crystal, symmetry, case, lab value, method, remark, result
A-type yttrium oxide, -, under +5.4% shear between [0001] and [11-20], "unstrained Y2O3 (Ia-3): highest zone-centre phonon = 592 cm⁻¹ (powder, Raman)", PBEsol, without LO-TO splitting, highest optical phonon frequency at Γ 517 cm-1
wurtzite CdTe, P63mc, -, "CdTe (P63mc): band gap = 1.47 eV (film, UV-Vis absorption)", HSE06, -, calculated minimum vertical band gap 1.540 eV
Ag2Ga2S3Te, P3m1, -, -, HSE06+D3(BJ), -, V/N 22 A^3/atom
Sc2ZrInO, P4/mmm, -, -, r2SCAN+rVV10, -, DOS within ~0.4 eV of EF 0.698 states/eV per atom
brownmillerite In2Sr2O5, Ima2, (100) plane strained biaxially by +1.2%, -, PBEsol, doubtful, mean clamped-ion dielectric constant 4.343; directionally averaged long-wavelength refractive index 2.084
Ga2InTeSSe, Cm, -, -, rev-vdW-DF2, -, mh* (harmonic average over directions) 0.734 m_e
Sn2Au, R-3m, under +1.5% shear between [11-20] and [0001], -, PBEsol, without LO-TO splitting, highest optical phonon frequency at Γ 111 cm-1
β-gallium nitride, -, at 8 gigapascals, GaN (P63mc) at ambient pressure: volume = 11.52 Å³/atom (diffraction), HSEsol, -, V/N 11 A^3/atom
In2Ag2MgSr, P-3m1, under +3% shear between [1-100] and [0001], -, PET-MAD-S 1.6 (machine-learned potential), without LO-TO splitting, highest optical phonon frequency at Γ 184 cm-1
TiCo2Al2, I4/mmm, at 4 GPa, -, PBEsol+DMFT, -, max. long-lived d moment (PM state) 0.536 μB; highest instantaneous on-site magnetic moment of the d electrons 1.661 μB; mass enhancement factor 1.835
HfIr2Si2, I4/mmm, -, -, MACE-MPA-0 (machine-learned potential), -, c44 58.75 GPa; Hill-averaged Poisson ratio 0.352; polycrystalline longitudinal sound velocity 5.196 km/s; transverse sound velocity vt of the polycrystalline aggregate 2.485 km/s; Debye temperature from elastic constants 333.8 K
Al5InN4P2, P3m1, -, -, PET-MAD-S 1.6 (machine-learned potential), -, ΔEf -0.9 eV atom⁻¹